DFT results

Task: estimate the PBEsol result for Al4 Ge1 Sn1 Te2 in I4̄, #82.
Answer: volume 28.3 Å^3/atom

Q: What does BEEF-vdW give for Al3 Co1 Cu2 Li1 Nb1 Sc1 in Pm, #6?
A: The volume is 15.4 Å^3/atom.

Q: What does SCAN give for Ge1 Mn2 W1 in P4/mmm, #123?
A: The volume is 12.3 Å^3/atom.

Q: What does r2SCAN give for Pb3 Se3 Sn1 Te1 in Amm2, #38 (biaxial ε∥ = -3%, (001) plane)?
A: The volume is 29.1 Å^3/atom.

Q: What does optB88-vdW give for Ru3Al2B2 in Cmmm?
A: The volume is 11.4 Å^3/atom.

Q: What does r2SCAN give for Co3 Ge1 Si2 Ti3 in P6̄, #174 (+1.5% [0001] uniaxial strain)?
A: The volume is 13.0 Å^3/atom.

Task: estimate the r2SCAN result for Mg4Au3Ga in R-3m.
Answer: volume 17.6 Å^3/atom

Experimentally, unstrained MgMoO4 (C2/m) has a volume of 13.23 Å³/atom (293 K, diffraction).
Task: estimate the HSE06 result for β-MgMoO₄ (+4.5% [100] uniaxial strain).
Answer: volume 13.7 Å^3/atom

Task: estimate the GFN1-xTB (tight binding) result for N4 Ti3 Y1 in P6₃/mmc, #194.
Answer: volume 9.9 Å^3/atom

Task: estimate the r²SCAN+rVV10 result for Mo2 O8 W1 in P3̄m1, #164 (biaxial ε∥ = +3%, (001) plane).
Answer: volume 14.3 Å^3/atom

Experiment gives O2 Sr1 (I4/mmm) at ambient pressure a volume of 13.76 Å³/atom (diffraction).
Q: What does PBEsol give for O2 Sr1 in Pnma, #62 (under 10 GPa pressure)?
A: The volume is 12.6 Å^3/atom.

Task: estimate the r2SCAN result for Al2 B2 P3 Sb1 in R3m, #160.
Answer: volume 17.8 Å^3/atom

Q: What does MACE-MPA-0 (machine-learned potential) give for Al1 Re8 Ti3 in P3m1, #156?
A: The volume is 16.3 Å^3/atom.

Q: What does PET-OMat-S (machine-learned potential) give for Ga2 Ge1 Ir4 Mg4 Si1 in I4mm, #107?
A: The volume is 17.5 Å^3/atom.

Q: What does PET-OMAD-S (machine-learned potential) give for CsCl-type CsBr in Pm-3m (-1.6% biaxial strain in the (110) plane)?
A: The volume is 37.3 Å^3/atom.

Q: What does r2SCAN give for Hf1 Ni3 P4 Pd1 Ti2 in Pm, #6 (biaxial ε∥ = -2%, (001) plane)?
A: The volume is 13.8 Å^3/atom.

Q: What does PBEsol give for Eu1 Ge2 Mg2 in I4/mmm, #139?
A: The volume is 21.8 Å^3/atom.

Task: estimate the PBEsol result for Cu2 Ta1 in Cmcm, #63.
Answer: volume 13.6 Å^3/atom

Task: estimate the optB88-vdW result for Co1 H6 Na1 Pb1 in F4̄3m, #216.
Answer: volume 10.5 Å^3/atom

Task: estimate the PBEsol result for Co1 Nb2 Zn1 in P4/mmm, #123.
Answer: volume 14.6 Å^3/atom

Task: estimate the PBEsol result for P1 Pt1 Tb1 in F4̄3m, #216.
Answer: volume 20.2 Å^3/atom

Task: estimate the PET-MAD-S 1.6 (machine-learned potential) result for Pb4HgTe5 in I4/mmm.
Answer: volume 34.0 Å^3/atom

Task: estimate the r2SCAN result for C2 Cd1 Zn1 Zr4 in P6̄m2, #187.
Answer: volume 17.7 Å^3/atom

Task: estimate the r2SCAN result for Br4 Mn1 Rb2 in Fmmm, #69 (+1% [001] uniaxial strain).
Answer: volume 34.7 Å^3/atom

Q: What does r2SCAN give for Ge7 S2 Se2 Te3 in R3̄m, #166?
A: The volume is 23.2 Å^3/atom.

Q: What does PBEsol give for Fe6AlGe in P-6m2 (spins ferromagnetic)?
A: The volume is 11.5 Å^3/atom.

Q: What does PET-OMat-S (machine-learned potential) give for Al1 N4 Sc2 Y1 in P4mm, #99?
A: The volume is 11.9 Å^3/atom.

Task: estimate the PBEsol result for Ag2 Cl3 Li1 in Cmcm, #63 (remark: doubtful: it relaxed to a cell whose proportions differ from the given one's by over 8%).
Answer: volume 19.3 Å^3/atom

Experiment gives AgAlO2 (P63/mmc) a volume of 11.09 Å³/atom (diffraction).
Task: estimate the HSE06 result for AgAlO2 in P63/mmc.
Answer: volume 11.0 Å^3/atom

Q: What does r2SCAN give for Au2 Se1 Si1 Te3 Zn1 in P1, #1?
A: The volume is 29.6 Å^3/atom.

Task: estimate the rev-vdW-DF2 result for HfZr2STe5 in Cm (+1% biaxial strain in the (001) plane).
Answer: volume 29.4 Å^3/atom

Task: estimate the PET-OMAD-S+D3(BJ) (machine-learned potential) result for Br3 C1 F1 in Pnma, #62.
Answer: volume 24.1 Å^3/atom